## Au$_{3}$Y$_{3}$Se$_{5}$S (space group R3)
DFT (PBE) results
energy of formation: -1.04 eV per atom

## ZrTa$_{2}$ (space group I4/mmm)
PET-MAD-S 1.6 (machine-learned potential) results
energy of formation: 0.08 eV per atom

## ordered In$_{0.5}$Al$_{0.5}$Sb (space group R3m)
DFT (PBEsol) results
remark: doubtful: it includes the strain energy of another functional's geometry
energy of formation: -0.08 eV per atom

## ordered HfGe$_{0.5}$Si$_{0.5}$O$_{4}$ (space group I-4)
DFT (PBE) results
energy of formation: -2.79 eV per atom

## ordered Ge$_{1.5}$Si$_{1.5}$N$_{4}$ (space group P-6)
AM05 results
remark: doubtful: it includes the strain energy of another functional's geometry
energy of formation: -0.61 eV per atom

## NaO3Br (space group P213)
MACE-MPA-0 (machine-learned potential) results
energy of formation: -0.79 eV per atom
lab value: formation enthalpy = -334.1 kJ/mol (298.15 K, National Bureau of Standards evaluation of thermochemical measurements)

## weberite-type La3TaO7 (space group Cmcm)
MACE-MPA-0 (machine-learned potential) results
energy of formation: -3.56 eV per atom

## La$_{3}$PTe$_{2}$ (space group I4/mmm)
MACE-MPA-0 (machine-learned potential) results
energy of formation: -1.63 eV per atom

## Ta6Fe7 (space group R-3m)
optB86b-vdW results
remark: doubtful: it includes the strain energy of another functional's geometry
energy of formation: -0.23 eV per atom

## SnPt$_{2}$S$_{2}$TeSe$_{3}$, isolated sheet
LAK results
energy of formation: -0.40 eV per atom

## chalcopyrite ZnGeAs$_{2}$
DFT (PBE) results
energy of formation: -0.16 eV per atom
lab value: formation enthalpy = -73.2 kJ/mol

## ordered InTe$_{0.5}$Se$_{0.25}$S$_{0.25}$, isolated sheet
DFT (PBE) results
energy of formation: -0.42 eV per atom

## ordered Hf$_{0.5}$Ti$_{0.5}$N (space group P4/nmm)
DFT (PBEsol) results
remark: doubtful: it includes the strain energy of another functional's geometry
energy of formation: -2.14 eV per atom

## PbSnSeTe (space group R3m)
PET-MAD-S 1.6 (machine-learned potential) results
energy of formation: -0.47 eV per atom

## Zn3F2Br4 (space group I4/mmm)
DFT (PBEsol) results
energy of formation: -1.25 eV per atom

## SrLaBi (space group I4/mmm)
PET-MAD-S 1.6 (machine-learned potential) results
energy of formation: -0.94 eV per atom

## Hf2MoWO10 (space group Cm)
SCAN results
remark: doubtful: it includes the strain energy of another functional's geometry
energy of formation: -2.79 eV per atom

## vacancy-ordered double perovskite Rb$_{2}$SnCl$_{6}$
SevenNet-0 (machine-learned potential) results
energy of formation: -1.58 eV per atom
lab value: formation enthalpy = -1529 kJ/mol (single crystal, 298 K)

## Mg$_{3}$P$_{2}$O$_{8}$ (space group R-3m)
MACE-MPA-0 (machine-learned potential) results
energy of formation: -2.62 eV per atom
lab value: Mg3P2O8 (P21/c): formation enthalpy = -3745.1 kJ/mol (powder, 298.15 K, weighted average of calorimetric and third-law values, calorimetry and equilibrium data)

## ordered LuAl$_{0.5}$Ga$_{0.5}$O$_{3}$ (space group Cm)
DFT (PBEsol) results
energy of formation: -2.95 eV per atom

## BiSb$_{3}$Se$_{3}$Te$_{3}$ (space group Cm), isolated sheet, layer count 1
rev-vdW-DF2 results
energy of formation: -0.15 eV per atom

## Sn2Pb2SSe2Te (space group Pmmm)
DFT (PBEsol) results
energy of formation: -0.43 eV per atom

## LaAl$_{2}$Ge$_{2}$ (space group P-3m1)
DFT-LDA results
remark: doubtful: it includes the strain energy of another functional's geometry
energy of formation: -0.49 eV per atom

## Cd$_{6}$SeTe$_{5}$ (space group Cm)
PBEsol+D3(BJ) results
remark: doubtful: it includes the strain energy of another functional's geometry
energy of formation: -0.29 eV per atom

## ordered In$_{0.4}$Ga$_{0.2}$Al$_{0.4}$P (space group R3m)
r2SCAN+SOC results
remark: doubtful: it includes the strain energy of another functional's geometry
energy of formation: -0.52 eV per atom

## W3CrMo2N6 (space group R3)
r2SCAN meta-GGA results
energy of formation: -0.37 eV per atom

## TaSnSe$_{4}$ (space group P2/m)
optB88-vdW results
energy of formation: -0.54 eV per atom

## WMo (space group Cmmm)
SevenNet-l3i5 (machine-learned potential) results
energy of formation: -0.04 eV per atom

## M'-YTaO$_{4}$ (space group P2/c)
PW91 results
energy of formation: -3.49 eV per atom
lab value: formation enthalpy = -2067 kJ/mol (M' monoclinic, powder, 298 K, oxide melt solution calorimetry with literature oxide enthalpies)

## WMo$_{2}$S$_{6}$ (space group Cm), isolated sheet, layer count 1
MACE-MPA-0+D3(BJ) (machine-learned potential) results
energy of formation: -0.88 eV per atom

## MgZn2O3 (space group P31m)
DFT-LDA results
remark: doubtful: it includes the strain energy of another functional's geometry
energy of formation: -2.10 eV per atom

## CrFeN$_{2}$ (space group P3m1)
DFT (PBE) results
remark: doubtful
energy of formation: -0.20 eV per atom